formula	space group	functional	result	experiment
Sc2NiP2 (scandium nickel phosphide)	P63/mmc	DFT-r2SCAN	bulk modulus 126 GPa	-
CoPtAsO6	P-31c	r2SCAN+U	mean Bader charge (Co) 1.56 e; mean Bader charge (Pt) 1.77 e; mean Bader charge (As) 2.83 e; mean Bader charge (O) -1.03 e	-
ZrNi2Au	I-4m2	DFT-r2SCAN	electrons per atom (filled shells, Zr 4d) 3.2; band centre from the Fermi level (filled shells, Zr 4d) -3.12 eV; electrons per atom (filled shells, Ni 3d) 8.9; band centre from the Fermi level (filled shells, Ni 3d) -1.85 eV; electrons per atom (filled shells, Au 5d) 9.5; band centre from the Fermi level (filled shells, Au 5d) -5.77 eV	-
Cu-Zn compound Cu2Zn7	P-31m	DFT-r2SCAN	interband ε2 (0.5 eV) 56; interband ε2 (0.75 eV) 33; interband ε2 (1 eV) 40; interband ε2 (1.25 eV) 42; interband ε2 (1.5 eV) 35; interband ε2 (2 eV) 21	-
MnMoF6	P-1	r2SCAN+U	mean electron effective mass 24.00 electron masses	-
Y3ScPd2	Immm	DFT-r2SCAN	mean Bader charge (Y) 1.27 e; mean Bader charge (Sc) 1.10 e; mean Bader charge (Pd) -2.45 e	-
C9H6OS	Pc	r2SCAN+rVV10	nearest neighbours (C–H) 1.08 Å; nearest neighbours (C–O) 1.23 Å; nearest neighbours (C–C) 1.36 Å; nearest neighbours (C–S) 1.74 Å	-
WMo2Se4S2	P3m1	r2SCAN+rVV10	mean electron effective mass 0.43 electron masses	-
rubidium indium molybdate (RbInMo2O8)	Pnma	DFT-r2SCAN	volume 16.7 Å³ per atom	volume = 16.38 Å³/atom (diffraction)
Co-In-Sn compound Co3InSn2	P6/mmm	DFT-r2SCAN	states at Fermi level with spin-orbit coupling 0.31 per eV per atom	-
BaSe2F10	C2/c	r2SCAN+rVV10	electron mass within layers 3.6 m_e; electron density of states mass 4.4 m_e; effective density of conduction states at 300 K 2.3e+20 per cm³; distance to the next conduction band 0.05 eV; hole mass 3.8 m_e; hole mass within layers 5.0 m_e	-
Hf-Co-Ni compound Hf6Co5Ni	Immm	r2SCAN with spin–orbit coupling	orbital moments (spins along a, Ni) 0.038 μB; orbital moments (spins along c, Ni) 0.042 μB	-